DFT results

According to HSE06, Sr2SnO4 (space group P4_2/ncm, No. 138) (uniaxial [001] strain of -0.5%) has a cell volume per atom of 15 Å³/atom.
According to PBEsol+U, LiScO2 (space group R-3m, No. 166) has a cell volume per atom of 12 Å³/atom.
According to SevenNet-l3i5 (machine-learned potential), LiLa2RuO6 (space group P2_1/c, No. 14) (under biaxial strain of -2.4% in the (001) plane) has a cell volume per atom of 12 Å³/atom. Measurements on unstrained LiLa2RuO6 (P21/c) find a volume of 12.20 Å³/atom (diffraction).
At the r2SCAN level, Pt6Cu2Zn (space group Fmmm, No. 69) shows a cell volume per atom of 14 Å³/atom.
According to r2SCAN, Zn4Mg3Se3Te4 (space group R3m, No. 160) has a cell volume per atom of 28 Å³/atom.
According to PBEsol, ScMn2Ga5 (space group I4/mmm, No. 139) (antiferromagnetic order between adjacent (110) planes) has a cell volume per atom of 15 Å³/atom.
According to HSE06, Mg2HgZnS4 (space group Cm, No. 8) has a cell volume per atom of 23 Å³/atom.
At the PBEsol level, Li2CdSiS3Te (space group Cm, No. 8) shows a cell volume per atom of 22 Å³/atom.
According to PBEsol, Sc4ZrO (space group C2/c) has a cell volume per atom of 19 Å³/atom.
At the OFR2 level, Pt5ZnP (space group P4/mmm, No. 123) (at a pressure of 2.5 GPa) shows a cell volume per atom of 15 Å³/atom.
According to PBEsol, La3CeCu2O8 (space group Amm2, No. 38) (at a pressure of 4 GPa) has a cell volume per atom of 13 Å³/atom.
At the HSE06 level, ZrCo5 (space group F-43m) shows a cell volume per atom of 13 Å³/atom.